IrSb$_{2}$ in P$\bar{1}$, #2
functional: r2SCAN+D4
volume per atom: 23 Å^3/atom

tetragonal sodium aluminium hydride
functional: r²SCAN
volume per atom: 11 Å^3/atom
observed: volume 11.92 Å³/atom (diffraction)

Bi$_{2}$MgMnO$_{6}$ in R3, #146
functional: r2SCAN+U
volume per atom: 12 Å^3/atom

PdCr$_{2}$O$_{6}$ in Pnnm, #58
functional: r2SCAN+U
volume per atom: 10 Å^3/atom

Mn$_{4}$RuAl$_{5}$ in P4/m, #83
functional: r²SCAN
volume per atom: 14 Å^3/atom

Sr4SnO6 in R-3c
functional: r²SCAN
volume per atom: 15 Å^3/atom

MnSb$_{3}$ in Im$\bar{3}$, #204
functional: r²SCAN
volume per atom: 28 Å^3/atom

NiSi$_{3}$P$_{4}$ in I$\bar{4}$2m, #121
functional: r²SCAN
volume per atom: 17 Å^3/atom
observed: volume 17.22 Å³/atom (diffraction)

K$_{2}$HgSnSe$_{4}$ in I$\bar{4}$2m, #121
functional: HSE06
volume per atom: 30 Å^3/atom
observed: volume 28.27 Å³/atom (diffraction)

Sc$_{6}$Fe$_{2}$Cd in Immm, #71
functional: r²SCAN
volume per atom: 21 Å^3/atom

tellurium pentoxide in P2$_{1}$, #4
functional: r²SCAN
volume per atom: 14 Å^3/atom
observed: volume 13.85 Å³/atom (diffraction)

BaO3 in Aea2
functional: r²SCAN
volume per atom: 17 Å^3/atom

K$_{2}$Cd$_{2}$Si$_{2}$O$_{7}$ in C222$_{1}$, #20
functional: PBE0
volume per atom: 16 Å^3/atom

RbLaFe$_{4}$As$_{4}$ in P4/mmm, #123
functional: r²SCAN
volume per atom: 21 Å^3/atom

inverse spinel magnesium orthostannate in Imma, #74
functional: r²SCAN
volume per atom: 12 Å^3/atom

ScV2O6 in P1
functional: r2SCAN+U
volume per atom: 11 Å^3/atom

arsenopyrite iron arsenide sulfide
functional: r2SCAN+rVV10
volume per atom: 14 Å^3/atom
observed: volume 14.62 Å³/atom (diffraction)

AlVO4 in Cmcm
functional: r²SCAN
volume per atom: 11 Å^3/atom

β-zirconium in Im$\bar{3}$m, #229
functional: r²SCAN
volume per atom: 23 Å^3/atom
observed: volume 23.72 Å³/atom (diffraction)

ScMoSi in P$\bar{6}$2m, #189
functional: r²SCAN
volume per atom: 17 Å^3/atom

Cu$_{2}$MgSiSe$_{4}$ in Pmn2$_{1}$, #31
functional: r2SCAN+rVV10
volume per atom: 22 Å^3/atom
observed: volume 21.98 Å³/atom (293 K, diffraction)

ferrous tantalate in P4$_{2}$/mnm, #136
functional: r²SCAN
volume per atom: 12 Å^3/atom
observed: volume 11.58 Å³/atom (diffraction)

calcium pyroniobate in Cmcm, #63
functional: r2SCANh
volume per atom: 13 Å^3/atom
observed: Ca2Nb2O7 (Pna21): volume 12.73 Å³/atom (293 K, diffraction)

BaSr$_{2}$IrO$_{5}$ in Immm, #71
functional: r²SCAN
volume per atom: 15 Å^3/atom